We ran B3PW91 on Se substituting for Ga in wolframite-type GaTaO4 (P2/c) (1 in 4) (remark: doubtful: differences from other cells or methods may come from unequal k-meshes, smearings or other settings) and found that its max. atomic spin moment ms is 0.495 Bohr magnetons.
We ran DFT (PBEsol) on a (10-10)-oriented surface of CePtIn (P-62m, #189) (slab thickness = 13.0 Å) and found that its electronic DOS in a window of about ±0.2 eV centered on the Fermi energy is 3.064 states/eV per atom.
When neutral Sc on the Mg site (ScMg) (next to 10 Mg and 2 Sc) in Mg7Sc (I4/mmm, #139) (72-atom simulation cell) is calculated with DFT (r2SCAN), the average outward movement of the atoms coordinating the defect site is 0.009 Å and the maximum host-atom displacement is 0.037 Å.
When a (010)-oriented surface of GeSiO4 (Cmmm, #65) (slab thickness = 6.1 Å) is calculated with hybrid DFT (HSE06), the conduction band minimum below the vacuum level is 4.59 eV.
We ran DFT (r2SCAN) on InGa3AlP4Sb (Pm) and found that its avg. distance from In to its 4 NNs is 2.567 Å and its avg. distance from Ga to its 4 NNs is 2.445 Å.
When a neutral Ga-on-Al antisite (next to 2 As and 2 P) in Ga2Al2P3As (Pm) (32-atom cell, from the pure elements) is calculated with SevenNet-l3i5+D3(BJ) (machine-learned potential), the ΔEf is 0.32 eV.
We ran PET-OMat-S (machine-learned potential) on Ir4CuGa3 (I4/mmm, #139) and found that its formation energy per atom is -0.29 eV per atom.
We ran hybrid DFT (HSE06) on the (110) surface of TaNbCrRu (P4mm) (4.4 Å film) and found that its theoretical energy band gap is 0.00 eV.
When a (100)-oriented surface of RuCo2Ni2 (C2/m, #12) (slab thickness = 7.2 Å) is calculated with DFT (PBEsol), the avg. NN distance rNN is 2.408 Å, the height difference between the highest and lowest nuclei in the film is 6.223 Å and the shortest interatomic contact is 2.383 Å.
We ran DFT (r2SCAN) on Sb incorporated on the Si sublattice (SbSi) in Sc3MnAl3Si2 (P31m, #157) (1 out of 6) (remark: not the ground state; doubtful) and found that its net spin magnetisation per cell is 5.279 Bohr magnetons.
We ran v2-sregTM on Sb incorporated on the Mg sublattice (Sb_Mg) in MgVO3 (Cmcm, #63) (1 out of 6) and found that its net spin magnetisation per cell is 6.998 Bohr magnetons and its max. atomic spin moment ms is 1.729 Bohr magnetons.
When Ga incorporated on the Nb sublattice (GaNb) in cation-ordered rock-salt Li3NbO4 (1 out of 4) is calculated with hybrid DFT (HSE06), the ΔE_sub is 8.50 eV.
We ran DFT (PBEsol) on the (001) surface of Cr2AgS4 (C2/m) (5.3 Å film) (remark: doubtful) and found that its magnetization M is 0.09 μ_B/atom.
When the (010) surface of K2AgVS4 (Fddd) (12.8 Å film) is calculated with hybrid DFT (HSE06), the surface energy σ is 0.20 J m-2.
When neutral Ru on the W site (RuW) in TiNbWRu (Pmmm, #47) (32-atom cell, chemical potentials of the pure elements) is calculated with hybrid DFT (HSE06) (remark: doubtful: it includes the strain energy of another functional's geometry), the ΔEf is -1.77 eV.
When Mn3Si (R-3m, #166) is calculated with SOGGA11, the mean atomic volume is 12.1 Å^3/atom. In experiments on Mn3Si (Fm-3m), the volume is 11.67 Å³/atom (diffraction).